DFT results

At the HSE03 level, the (110) surface of NbAs (I41md) (3.6 Å film) shows an electron work function of 4.5 eV.
According to PW91, the RbC8 (10-10) surface (P6/mmm) (d_slab = 12.8 Å) has an electron work function of 2.5 eV.
According to r2SCAN, the L10 PdNi (110) surface (P4/mmm) (d_slab = 7.5 Å) has an electron work function of 4.9 eV.
According to r²SCAN+rVV10, a 2D form of HfTaTe4 (P2/m) (layer count 4) has an electron work function of 4.6 eV.
At the PBEsol level, a (11-20)-oriented slab of LuLa (thickness of about 11 Å, with substitution of the outermost La by Ca) shows an electron work function of 2.8 eV.
According to PBE, the ordered Sc0.5In0.5N (11-20) surface (R-3m) (d_slab = 4.9 Å) has an electron work function of 4.0 eV.
According to PBE, the RuCo (10-10) surface (P-3m1) (d_slab = 6.9 Å) has an electron work function of 4.7 eV.
According to optB86b-vdW, a 2D form of PbSnSe2Te (R3m) (layer count 1) (remark: doubtful) has an electron work function of 6.0 eV.
According to rev-vdW-DF2, a 2D form of rhombohedral graphite (C) (layer count 1) (remark: doubtful) has an electron work function of 4.4 eV. Experiment gives C (graphene monolayer, P63/mmc) a work function of 4.65 eV (monolayer, ultraviolet photoemission spectroscopy).
At the LDA level, the InGaAsSb (11-20) surface (R3m) (d_slab = 6.4 Å) shows an electron work function of 5.0 eV.
At the PBE level, the L12 Ag3Au (111) surface (d_slab = 9.4 Å) shows an electron work function of 4.6 eV.
According to HSE06, a (11-20)-oriented slab of As (≈10-Å-thick layer) (remark: doubtful) has an electron work function of 4.9 eV.
At the PBEsol level, the ZrTa2C3 (10-10) surface (P-3m1) (d_slab = 8.3 Å) shows an electron work function of 4.5 eV.
At the r²SCAN+rVV10 level, the (100) surface of TiSi (Cmmm) (3.6 Å film) shows an electron work function of 3.8 eV.
At the PBEsol level, the B1 InP (001) surface (d_slab = 10.9 Å) shows an electron work function of 4.7 eV. As measured, InP (zincblende, F-43m) has a work function of 4.65 eV.
According to r²SCAN+rVV10, the B20 PtAl (001) surface (P2_13) (d_slab = 4.9 Å) has an electron work function of 4.8 eV.
According to r2SCAN, the YSc2In2N5 (100) surface (C2/m) (d_slab = 18.7 Å) has an electron work function of 5.0 eV.
At the RPBE level, the TaNb5N6 (10-10) surface (P-62m) (d_slab = 8.9 Å) shows an electron work function of 3.5 eV.
At the PBE level, the Nb2SC MAX phase (11-20) surface (P6_3/mmc) (d_slab = 8.2 Å) shows an electron work function of 4.1 eV.
According to PBEsol, the face-centered cubic Pd (111) surface (d_slab = 9.1 Å) has an electron work function of 5.4 eV. In the lab, the (111) surface of Pd (Fm-3m) shows a work function of 5.67 eV ((111) face, from a review of measurements).
At the r2SCAN level, the IrO2 (110) surface (Pa-3) (d_slab = 8.6 Å) shows an electron work function of 5.3 eV.
According to r2SCAN, the ordered PbS0.5Se0.5 (11-20) surface (R-3m) (d_slab = 6.5 Å) has an electron work function of 4.4 eV.
At the BLYP level, the (001) surface of rock-salt HfN (Fm-3m) (13.5 Å film) shows an electron work function of 1.7 eV. In experiments on HfN (Fm-3m), the work function is 3.7 eV.
At the PBEsol level, the GeSiCSn (11-20) surface (R3m) (d_slab = 5.6 Å) shows an electron work function of 4.8 eV.
At the BLYP level, the NiCo2Si6 (11-20) surface (P-3m1) (d_slab = 7.5 Å) shows an electron work function of 4.6 eV.
At the optB88-vdW level, the ordered Hf0.5Zr0.5N (11-20) surface (P-6m2) (d_slab = 6.3 Å) shows an electron work function of 4.0 eV.
According to BLYP, the ZrTi2N3 (10-10) surface (P-3m1) (d_slab = 10.6 Å) has an electron work function of 3.2 eV.
At the PW91 level, a sheet of WTe2 (Pmn21) (2 layers) (remark: doubtful: the result may have an error that comes from the set-up or the analysis) shows an electron work function of 4.4 eV. When WTe2 (Pmn21) is measured, the work function is 4.9 eV ((001) face, laser ARPES).
At the PBEsol level, the (001) surface of Al (Fm-3m) (4.0 Å film) (remark: doubtful: the result may have an error that comes from the set-up or the analysis) shows an electron work function of 4.4 eV. In the lab, it shows a work function of 4.41 eV (fcc, (001) face).
At the PBE level, the TiNbSi4 (110) surface (F222) (d_slab = 4.2 Å) shows an electron work function of 4.1 eV.
According to r2SCAN, the Pb6S5Se (100) surface (C2/m) (d_slab = 6.4 Å) has an electron work function of 4.3 eV.
According to PBEsol, the CoNiGeSi (010) surface (Pmc2_1) (d_slab = 11.6 Å) has an electron work function of 4.4 eV.